Calculated properties

crystal; symmetry; functional; mean atomic volume [A^3/atom]; experimental value
AlN (aluminium nitride); R3m; rSCAN; 10.4; AlN (P63mc): volume = 10.43 Å³/atom (diffraction)
Mg₂SiO₄ (dimagnesium silicate); I4̄2d; rigid-ion Morse (force field); 11.6; Mg2SiO4 (Pnma): volume = 10.37 Å³/atom (295 K, diffraction)
AsNbRu; F4̄3m; r2SCANh; 17.2; -
MnFe2Co; I4/mmm; MEAM (force field); 11.7; -
Na2CdGeSe2S2; C2; GGA-PBEsol; 22.3; -
In2PdNi; P4/mmm; HSEsol; 15.9; -
MoS₄Ta; P1; HSE06+D3(BJ); 17.3; -
HfMoNi2Ge4; P4mm; r²SCAN; 14.9; -